First-principles data

When trigonal Sc2GeSb2Se7 in P-3m1 ((0001) biaxial strain, ε = +1.5%) is calculated with rev-vdW-DF2, the energy difference ΔE with respect to the unstrained lattice is 3.321 meV atom⁻¹ and the ⟨σ∥⟩ (tension positive) is 1.412 GPa.

When Cu3Au-type AuAg3 is calculated with GGA-PBE, the N(E) within ~0.2 eV of EF is 0.260 states/eV per atom, the G_VRH is 31.77 GPa, the E_VRH is 86.72 GPa, the elastic stiffness c11 is 126.8 GPa, the elastic stiffness c12 is 96.87 GPa and the elastic stiffness c44 is 52.24 GPa.

We ran GGA-PBEsol on trigonal BaMoP2O8 in P-3m1 and found that its cell volume per atom is 14.5 A^3/atom. Experiment gives BaMoP2O8 (C2/m) a volume of 14.06 Å³/atom (diffraction).

We ran MACE-MPA-0+D3(BJ) (machine-learned potential) on monoclinic ordered Sn0.5625Si0.4375 in Cm (biaxially strained by +3.6% in the (001) plane, cell otherwise fixed) and found that its energy difference ΔE with respect to the unstrained lattice is 27.09 meV atom⁻¹ and its ⟨σ∥⟩ (tension positive) is 3.862 GPa.

We ran GGA-PBEsol on HfGeSi4N8 in Pm (+2.4% biaxial strain in the (001) plane, other dimensions held) and found that its hole conductivity effective mass (directional harmonic mean) is 1.242 m_e, its energy difference ΔE with respect to the unstrained lattice is 18.15 meV atom⁻¹ and its ⟨σ∥⟩ (tension positive) is 9.955 GPa.

When triclinic ordered BaHf0.75Zr0.25S3 in P-1 (-1% axial strain in the [001] direction) is calculated with mBJ, the electron effective mass m* is 0.45 m_e.

When rhombohedral MoSeTe in R3m is calculated with r2SCAN+D3(BJ)-ATM, the formation enthalpy is -0.50 eV atom⁻¹.

When monoclinic Fe2Ni in C2/m (biaxially strained by +1% in the (001) plane, cell otherwise fixed) is calculated with GGA-PBEsol, the net magnetic moment μ is 1.83 μB/atom.

When LiAgSn2 in P-3m1 (at 0.5 GPa) is calculated with CHGNet 0.3.0 (machine-learned potential), the cell volume per atom is 24.1 A^3/atom.

When monoclinic ScYO3 in Cm is calculated with GGA-PBEsol, the formation enthalpy is -3.51 eV atom⁻¹.

We ran BLYP on tetragonal SrZnVO4 in I4mm and found that its N(E) within ~0.2 eV of EF is 0.503 states/eV per atom, its spin polarization ratio near the Fermi energy is 78.68 % and its maximum site-projected spin moment is 0.673 μ_B.

We ran LDA on zinc-blende GaSb in F-43m (+1% biaxial strain in the (001) plane) (remark: without LO-TO splitting) and found that its top zone-centre optical mode is 227 cm⁻¹. Measurements on unstrained GaSb (zinc blende, F-43m) find a highest zone-centre phonon of 225.6 cm⁻¹ (Raman scattering).

When orthorhombic ordered W0.5Mo0.5N in Pnnm is calculated with GGA-PBEsol, the calculated E_gap is 0.00 eV.

We ran r²SCAN on monoclinic ordered Mg0.8Zn0.2O in C2/m (remark: doubtful: it includes the strain energy of another functional's geometry) and found that its formation enthalpy is -2.74 eV atom⁻¹.

We ran GGA-PBE on trigonal AuGaSe2 in P3m1 and found that its cell volume per atom is 26.8 A^3/atom.

We ran GGA-PBEsol on Hf2TaGeO8 in Pmm2 (at 3 GPa) and found that its cell volume per atom is 10.5 A^3/atom.

When Pb3SO6 in Cmcm is calculated with HSE06@PBE, the calculated E_gap is 3.85 eV.

We ran PBE+D3(BJ) on monoclinic ordered WS0.75Se1.25 in Cm (50% unlike-species pairs, Cm ordering) and found that its formation enthalpy is -0.70 eV atom⁻¹.

When orthorhombic MnCoNi2 in Pmmm (-1% axial strain in the [100] direction) is calculated with GGA-PBEsol, the maximum first-shell Co–neighbour separation r_max is 2.468 angstrom and the mean transverse strain ε_trans is 0.237 %.

When a 2D sheet of HfReS2Se2 (fixed MoReS2Se2 cell) is calculated with WC, the N(E) within ~0.2 eV of EF is 0.500 states/eV per atom.

When tetragonal CuSnO2 in P4mm (biaxially strained by +3% in the (001) plane, cell otherwise fixed) is calculated with rev-vdW-DF2, the energy difference ΔE with respect to the unstrained lattice is 19.02 meV atom⁻¹ and the ⟨σ∥⟩ (tension positive) is 6.234 GPa.

We ran PET-MAD-S 1.6 (machine-learned potential) on tetragonal RuPd2NiGe2 in P-4m2 ((001) biaxial strain, ε = +1%) and found that its cell volume per atom is 14.6 A^3/atom.

We ran SevenNet-l3i5 (machine-learned potential) on orthorhombic Fe4Co3Ni in Pmm2 (remark: without LO-TO splitting) and found that its top zone-centre optical mode is 313 cm⁻¹.

We ran HSE06@PBE on rutile MgF2 in P4_2/mnm and found that its calculated E_gap is 9.34 eV. Experimentally, MgF2 (P42/mnm) has a band gap of 12.0 eV.